Calculated properties

Compound; Space group; Case; Functional; Remark; Result; experiment
Li5Sb; R32; -; PET-MAD-S 1.6 (machine-learned potential); -; "c11 29.24 GPa; c12 25.47 GPa; c13 11.77 GPa; c33 47.33 GPa; c44 14.42 GPa"; -
PdNiGe2; P21/m; -1.5% equibiaxial strain in (010); CHGNet 0.3.0 (machine-learned potential); -; mean atomic volume 15.2 Å^3/atom; -
GaTaO4; Cmc21; (010)-plane biaxial strain: +2%, cell clamped out of plane; PET-OMat-S (machine-learned potential); -; "energy difference ΔE with respect to the unstrained lattice 8.511 meV atom⁻¹; average in-plane stress (tensile positive) 4.950 GPa"; -
Ba3SrTaNbS9; P3m1; -; HSE06@PBE; -; theoretical lowest direct bandgap 1.526 eV; -
ordered K0.5Li0.5Te; P63/mmc; P = 3 GPa; PBEsol; -; lowest zone-centre optic mode frequency (negative when imaginary) -37.18 cm^-1; -
ordered In0.75Al0.25Sb0.75As0.25; Pmmm; -; PET-MAD-S 1.6 (machine-learned potential); -; mean atomic volume 25.7 Å^3/atom; -
MnAl; Pm-3m; -; PBEsol; -; mean atomic volume 12.4 Å^3/atom; -
WSTe; P-6m2; -; rev-vdW-DF2; -; ΔH_f -0.43 eV per atom; -
K4HgAs2; R-3m; -; LDA; -; m_e* 0.25 mₑ; -
In2Ga3ScN6; P3m1; constrained to the In2Ga3AlN6 lattice; RPBE; -; m_e* 0.18 mₑ; -
gamma-CuI; F-43m; -; PBE+U; -; "c44 17.81 GPa; Poisson's ratio ν_H in the Hill approximation 0.327; polycrystalline longitudinal elastic wave velocity v_l 2.994 km/s; transverse acoustic velocity v_T in polycrystalline form 1.517 km/s; Debye temperature from elastic constants 165.1 K"; C44 = 18.2 GPa (sphalerite), longitudinal speed of sound = 2.797 km/s (zincblende, single crystal, 300 K, Hill average of single-crystal constants, ultrasonic pulse), Debye temperature = 165 K (from elastic constants, from the elastic constants measured by Hanson et al.)
Ge2Sn; I-4m2; -; PBE; -; mean atomic volume 27.9 Å^3/atom; -
Ba2NbPbO6; P4/mmm; -; MACE-MPA-0 (machine-learned potential); -; mean atomic volume 16.2 Å^3/atom; -
Y3AlN4; P-43m; -; HSE06; -; theoretical lowest direct bandgap 1.721 eV; -
TaV2 Laves phase; Fd-3m; -; r²SCAN; -; average DOS within approximately ±0.2 eV of the Fermi level 1.306 states/eV per atom; -
AgCuHgI4; P222; -; optB88-vdW+U; doubtful; m_e* 0.20 mₑ; -
CoPdNi2Ge4; Pm; -1.5% [100] uniaxial strain; PBEsol; -; "unit-cell parameter a 5.388 angstrom; lattice constant b 3.415 angstrom; lattice constant c 5.921 angstrom; crystal density 8.736 g/cm³; mean NN distance 2.346 angstrom; shortest Pd–neighbor distance in the first coordination shell 2.405 angstrom"; -
Ta2NbSi6; C222; -1% biaxial strain in the (001) plane; PBE; doubtful: the average over energy may be far from the value at the Fermi level itself, and can even change the other way; average DOS within approximately ±0.2 eV of the Fermi level 0.386 states/eV per atom; -
ordered Pd2Ge0.5Si0.5; P-6; -; PBE; -; ΔH_f -0.62 eV per atom; -
ordered Cd0.5Hg0.5Se0.5Te0.5; R3m; -; LDA; -; ΔH_f -0.31 eV per atom; -
NaAuC2N2; R-3; at 2.5 GPa; r²SCAN; -; m_e* 0.17 mₑ; -
Hf2Zr2SnS10; P-3m1; -0.75% equibiaxial strain in (0001); PBEsol; -; hole effective mass (harmonic mean over directions) 0.679 mₑ; -
SnGe9Si6; P3m1; +0.5% uniaxial strain along [0001]; PBE; -; mean transverse strain ε_trans -0.098 %; -
NbOI2; -; sheet; r²SCAN; doubtful; hole effective mass (harmonic mean over directions) 1.678 mₑ; -
NaCl-type CdSe; -; +2.4% [111] uniaxial strain; PET-OMat-S (machine-learned potential); -; mean atomic volume 24.0 Å^3/atom; unstrained CdSe (P63mc): volume = 28.05 Å³/atom (diffraction)
ordered W0.5Mo0.5O3; P4212; -; PET-MAD-S 1.6 (machine-learned potential); -; mean atomic volume 13.7 Å^3/atom; -
HfZr2TaN4; P3m1; -1.5% equibiaxial strain in (0001); PBE; -; "average DOS within approximately ±0.4 eV of the Fermi level 0.332 states/eV per atom; energy difference ΔE with respect to the unstrained lattice 9.787 meV atom⁻¹; average in-plane stress (tensile positive) -9.096 GPa"; -
BiSbSe2Te; -; sheet, both in-plane lattice constants changed by -2%; PBE0@PBE; -; theoretical bandgap 2.03 eV; -
ordered Mg0.5Zn0.5S0.5Se0.5; R3m; -; PBE; -; "crystal density 4.449 g/cm³; mean NN distance 2.617 angstrom; unit-cell parameter a 3.759 angstrom; lattice constant c 18.37 angstrom; mean Zn-site bond distance (CN = 6) 2.631 angstrom"; -
AsMn2SbO6; R3m; +3% biaxial strain in the (0001) plane, other dimensions held; PBE; -; "mean NN distance 1.948 angstrom; shortest As–neighbor distance in the first coordination shell 1.871 angstrom; maximum first-shell bond length around arsenic 1.871 angstrom"; -
Cd2FeV2O8; Cmce; -; PBE+U; -; highest spin magnetic moment among all atomic sites 3.740 μB; -
MnFe2Ni9; P-3m1; -1.5% equibiaxial strain in (0001); PBEsol; -; mean atomic volume 10.4 Å^3/atom; -